Calculated properties

Boltzmann equation in the hybrid HSE06 predicts that strontianite (SrCO3) (space group Pnma) has a proportion of κ_lat carried by interband phonon tunnelling at 300 K in HSE06 of 11.99 %, a ratio of maximum to minimum directional lattice thermal conductivity at 300 K from the Boltzmann transport equation with HSE06 of 1.02, a κ_L along the lowest-κ direction at 300 K (HSE06, BTE) of 2.50 W/mK, a mean relative phonon linewidth at 300 K (HSE06) of 3.9 % and an average κ_L at 300 K (HSE06, BTE) of 2.52 W/mK. Measurements on SrCO3 (Pnma) find a thermal conductivity of 1.34 W/(m K) (polycrystal, 99% dense, 304 K, steady state).
Boltzmann equation in the hybrid HSE06 gives InHg2CuSe4 (space group Cm) a proportion of κ_lat carried by interband phonon tunnelling at 300 K in HSE06 of 11.48 % and a mean relative phonon linewidth at 300 K (HSE06) of 6.6 %.
Boltzmann equation in the hybrid HSE06 gives CoNiLiF6 (space group P42nm) a proportion of κ_lat carried by interband phonon tunnelling at 300 K in HSE06 of 12.32 % and a mean relative phonon linewidth at 300 K (HSE06) of 3.5 %.
Boltzmann equation in the hybrid HSE06 predicts that Mg2SiO4 (space group P-3m1) has a proportion of κ_lat carried by interband phonon tunnelling at 300 K in HSE06 of 5.93 %, a ratio of maximum to minimum directional lattice thermal conductivity at 300 K from the Boltzmann transport equation with HSE06 of 2.52, a κ_L along the lowest-κ direction at 300 K (HSE06, BTE) of 5.09 W/mK, a mean relative phonon linewidth at 300 K (HSE06) of 1.6 % and an average κ_L at 300 K (HSE06, BTE) of 7.67 W/mK. When Mg2SiO4 (forsterite, Pnma) is measured, the thermal conductivity is 5.12 W/(m K) (average over directions).
Boltzmann equation in the hybrid HSE06 gives Mg2Si5N8 (space group Cc) a proportion of κ_lat carried by interband phonon tunnelling at 300 K in HSE06 of 7.11 %, a ratio of maximum to minimum directional lattice thermal conductivity at 300 K from the Boltzmann transport equation with HSE06 of 1.75, a κ_L along the lowest-κ direction at 300 K (HSE06, BTE) of 7.87 W/mK, a mean relative phonon linewidth at 300 K (HSE06) of 1.2 % and an average κ_L at 300 K (HSE06, BTE) of 10.67 W/mK.
Boltzmann equation in the hybrid HSE06 predicts that Ba3BO3P (space group P63/mmc) has a proportion of κ_lat carried by interband phonon tunnelling at 300 K in HSE06 of 10.71 %, a ratio of maximum to minimum directional lattice thermal conductivity at 300 K from the Boltzmann transport equation with HSE06 of 1.15, a κ_L along the lowest-κ direction at 300 K (HSE06, BTE) of 1.38 W/mK, a mean relative phonon linewidth at 300 K (HSE06) of 4.8 % and an average κ_L at 300 K (HSE06, BTE) of 1.51 W/mK.
Boltzmann equation in the hybrid HSE06 predicts that SrSc2O4 (space group Cmcm) has a proportion of κ_lat carried by interband phonon tunnelling at 300 K in HSE06 of 5.42 %, a ratio of maximum to minimum directional lattice thermal conductivity at 300 K from the Boltzmann transport equation with HSE06 of 1.61, a κ_L along the lowest-κ direction at 300 K (HSE06, BTE) of 6.65 W/mK, a mean relative phonon linewidth at 300 K (HSE06) of 2.1 % and an average κ_L at 300 K (HSE06, BTE) of 8.29 W/mK.